DFT results

| formula | symmetry | functional | remark | result | measured |
|---|---|---|---|---|---|
| CuSc2S3Cl | R-3m | HSE | - | theoretical min. direct gap 1.56 eV | - |
| rhombohedral U₃B₂N₂ | R3̄m, #166 | r²SCAN | - | average volume per atom 13.0 A^3/atom | - |
| cubic perovskite EuNbO₃ | - | GGA-PBE | - | incompressibility 177 GPa | - |
| inverse trirutile Cr₂WO₆ | P4₂/mnm, #136 | r²SCAN | - | average volume per atom 10.3 A^3/atom | volume 10.35 Å³/atom (diffraction) |
| Ta3Nb2IrB2 | Amm2 | r²SCAN | - | magnetic moment per atom 0.00 μB/atom | - |
| tetragonal Fe₂ReO₆ | P4₂/mnm, #136 | r2SCAN+rVV10 | - | maximum altermagnetic spin splitting 0.60 eV; avg. altermagnetic splitting ΔE_avg 0.107 eV; energy by which the lowest altermagnetic ordering is favored over its best non-AM competitor 40.2 meV per magnetic atom | - |
| NaMgAlF6 | I-4 | r²SCAN | - | ρ_calc 3.02 g/cc; E_compound − E_competing phases 12 meV per atom; E_coh per atom 4.97 eV/atom | - |
| zinc-blende cobalt monoxide | - | r2SCAN+U+rVV10 | - | ΔEf -1.19 eV/atom | CoO (cubic, Fm-3m): formation enthalpy -238.9 kJ/mol (298 K) |
| orthorhombic Rb₂PtSe₂ | Immm, #71 | r2SCAN+rVV10 | - | ΔEf -1.06 eV/atom | - |
| trigonal potassium hexafluorochromate(IV) | P3̄m1, #164 | r2SCAN+rVV10 | - | ΔEf -3.07 eV/atom | - |
| B19 WIr | - | r²SCAN | - | magnetic moment per atom 0.00 μB/atom | - |
| monoclinic Pd₂S₃Cl | C2/m, #12 | r2SCAN+rVV10 | - | ΔEf -0.42 eV/atom | - |
| orthorhombic Eu₂BeSi₃ | Imm2, #44 | r²SCAN | - | ρ_calc 5.57 g/cc; E_compound − E_competing phases 48 meV per atom; E_coh per atom 4.23 eV/atom; density of states at the Fermi level 0.63 per eV per atom | - |
| hexagonal TlBiCdTe₃ | P6₃mc, #186 | HSE | - | theoretical bandgap energy 1.00 eV | - |
| trigonal MgMn₂As₂ | P3̄m1, #164 | r²SCAN | - | ρ_calc 4.84 g/cc; E_compound − E_competing phases -21 meV per atom; E_coh per atom 3.33 eV/atom | - |
| Mn3GaH | P4mm | GGA-PBE | - | max. atomic moment 2.10 μ_B; spontaneous magnetization 0.00 T; abs(P(EF)) 0.0 %; min(E_non-FM) − EFM -41 meV per magnetic atom | - |
| LiV4OF7 | P4mm | r2SCAN+U | - | ρ_calc 3.98 g/cc; E_compound − E_competing phases 203 meV per atom | - |
| Sr2CuUO6 | P2/m | r2SCAN+U | - | magnetic moment per atom 0.00 μB/atom | - |
| orthorhombic Mn(NH₃)₂S | Imm2, #44 | r2SCAN+rVV10 | - | average volume per atom 10.3 A^3/atom | - |
| tetragonal manganese tetrafluoride | I4̄2m, #121 | r2SCAN+U | - | ρ_calc 3.38 g/cc; E_compound − E_competing phases 20 meV per atom | - |
| orthorhombic Cs₅CoCl₄F₄ | Cmmm, #65 | r²SCAN | the magnetic order is undecided | magnetic moment per atom 0.29 μB/atom | - |
| monoclinic Ag₂GeTe₃ | Cc, #9 | HSE | - | theoretical bandgap energy 0.49 eV | Ag2GeTe3 (phase not stated): band gap 0.25 eV (electrical) |
| tetragonal LaMn₂Al₂B | P4/mmm, #123 | GGA-PBE | - | ρ_calc 5.42 g/cc; E_compound − E_competing phases 114 meV per atom; E_coh per atom 4.53 eV/atom; density of states at the Fermi level 0.58 per eV per atom | - |
| orthorhombic BiBeCl₅ | Pbcm, #57 | r2SCAN+rVV10 | - | ρ_calc 3.44 g/cc; E_compound − E_competing phases 55 meV per atom; E_coh per atom 3.23 eV/atom | - |
| tetragonal CaY₂V₂O₈ | P4̄2₁m, #113 | a learned potential, on a structure that the potential relaxed and DFT didn't | - | volume after relaxation with a machine-learning interatomic potential instead of DFT 12.70 A^3/atom; E_f (MLIP energy and geometry, not DFT-relaxed) -3.224 eV/atom; machine-learned force field energy above the hull of competing phases (MLFF-optimised geometry, not optimised by DFT) 81 meV per atom | - |
| TiPtGa | P63/mmc | GGA-PBE | - | incompressibility 162 GPa | - |
| LaF3 | P63/mmc | PBE0 | - | magnetic moment per atom 0.00 μB/atom | - |
| rhombohedral molybdenum trifluoride | R3̄c, #167 | r2SCAN+U | - | average volume per atom 14.2 A^3/atom | volume 14.10 Å³/atom (diffraction) |
| orthorhombic TiSnF₈ | Pmn2₁, #31 | r2SCAN+rVV10 | - | magnetic moment per atom 0.00 μB/atom | - |
| orthorhombic La₂MgSb₄ | Pccm, #49 | r²SCAN | - | average volume per atom 31.0 A^3/atom | - |
| orthorhombic YNiPt₂ | Cmcm, #63 | r²SCAN | - | average volume per atom 17.0 A^3/atom | - |
| tetragonal cadmium oxalate | I4₁/amd, #141 | r2SCAN+rVV10 | - | ΔEf -1.26 eV/atom | - |